| formula | symmetry | system | functional | remark | computed Eg [eV] | experimental value |
|---|---|---|---|---|---|---|
| ZnSiO3 | Imm2 | -2% biaxial strain in the (010) plane | PBEsol+D3 | - | 2.76 | - |
| rutile MgF2 | - | -3% uniaxial strain along [100] | PBEsol | - | 6.96 | unstrained MgF2 (P42/mnm): optical gap = 11.8 eV (single crystal) |
| Y2O2Te | I4/mmm | -1% biaxial strain in the (001) plane | PBE | - | 1.05 | - |
| In2MnF4 | I4/mmm | - | HSE06 | - | 2.50 | - |
| CaGa4O7 | C2/c | +2% biaxial strain in the (001) plane, other dimensions held | HSE06@PBE | - | 3.92 | - |
| corundum-type Ti2O3 | R-3c | +3% biaxial strain in the (0001) plane | GFN1-xTB (tight binding) | - | 0.00 | unstrained Ti2O3 (corundum, R-3c): band gap = 0.1 eV (approximate, low-temperature insulating phase) |
| ordered YSc0.5In0.5N2 | R3m | at 16 GPa | PBE | - | 0.77 | - |
| KBaH3 | Pm-3m | - | PBE0@PBE | - | 3.54 | - |
| AgCu5I6 | Pm | +1.5% uniaxial strain along [010], other dimensions held | HSE06+D3(BJ) | - | 2.47 | - |
| CaPd2As2 | I4/mmm | on the lattice of BaPd2As2 | revPBE | - | 0.00 | unstrained CaPd2As2 (I4/mmm): band gap = 0 eV (a metal, no gap) |
| ordered Cd0.25Zn0.75S | P3m1 | - | LDA | - | 1.43 | Cd0.25Zn0.75S (alloy, P63mc): band gap = 3.2 eV (film, optical absorption) |
| CrTiCN | Cm | at 1.5 GPa | PBEsol | - | 0.00 | - |
| Ga3P2As | P3m1 | - | GW (G0W0@PBE) | - | 1.79 | - |
| TlGaSSe | P3m1 | - | GW (G0W0@PBE) | doubtful: the step to a band edge, which was taken from another method's bands, may not hold here | 0.37 | - |
| LiBiNF | P3m1 | - | HSE06 | - | 2.40 | - |
| Mo3Ru5 | Pmm2 | -1.5% biaxial strain in the (001) plane | r²SCAN | - | 0.00 | - |
| B2 NaCl | Pm-3m | - | HSE06@PBE | - | 5.21 | NaCl (Fm-3m): band gap = 8.6 eV (298 K) |
| Sr2PbTiO6 | P4mm | +3% shear strain between [110] and [001] | mBJ | - | 1.65 | - |
| Ba3LaTa3O12 | R3m | - | AM05 | - | 3.21 | - |
| In6Sb5N | P31m | -2.4% biaxial strain in the (0001) plane | r²SCAN | - | 0.00 | - |
| CuBr | Fm-3m | - | r²SCAN | - | 0.62 | CuBr (F-43m): band gap = 3.08 eV (direct) |
| GeSi3O8 | P-4 | +2.4% biaxial strain in the (001) plane | LDA | - | 4.98 | - |
| Ni3Al4 | C2/m | +0.5% uniaxial strain along [010] | PBEsol | - | 0.00 | - |
| Sb2S3 | Pnma | -1.5% uniaxial strain along [010] | PBE0 | - | 2.41 | unstrained Sb2S3 (stibnite, Pnma): band gap = 1.72 eV |